Benchmark for Sm2Hf2O7 (Fd-3m)

Lattice constant a
- measured: 10.584 Å (polycrystal, 295 K, synchrotron X-ray diffraction)
- calculated, GGA-PBE: 10.65 Å